Compound & Symmetry & System & Functional & Remark & Result & experiment \\
\hline
Mn3Co3Ni2N2 & Pmmm & - & DFT-PBEsol & - & volume 10.1 Å³/atom & - \\
cuprite (copper(I) oxide) & - & at a pressure of 2 GPa & rigid-ion Morse (force field) & - & volume 12.8 Å³/atom & Cu2O (Pn-3m) at ambient pressure: volume = 12.96 Å³/atom (diffraction) \\
Rb2PbCl6 & Fm-3m & - & DFT-PBEsol & without LO-TO splitting & highest Γ-point phonon frequency 271 cm^-1 & - \\
Pd8PI & P-4, #81 & +2% strain along [110], no Poisson relaxation & DFT-PBE & - & average nearest-neighbour interatomic distance 2.415 Å; minimum first-shell coordination distance d_min of Pd 2.354 Å; d_max from Pd to its first coordination shell 2.423 Å & - \\
WMo3S8 & P-6m2, #187 & (0001) in-plane biaxial strain of +2%, no out-of-plane cell relaxation & DFT-PBE & - & m_e* 0.61 mₑ & - \\
Si5C3 & P-43m & +3% biaxial strain in the (001) plane & PET-OMat-S (machine-learned potential) & without LO-TO splitting & highest Γ-point phonon frequency 658 cm^-1 & - \\
W4Se7S & Cm, #8 & biaxial ε_∥ = -2%, (001) plane & PBE+D3(BJ) & doubtful & m_e* 0.42 mₑ & - \\
InGa3Se3S & P3m1, #156 & - & DFT (LDA) & - & calculated E_g (direct) 0.480 eV & - \\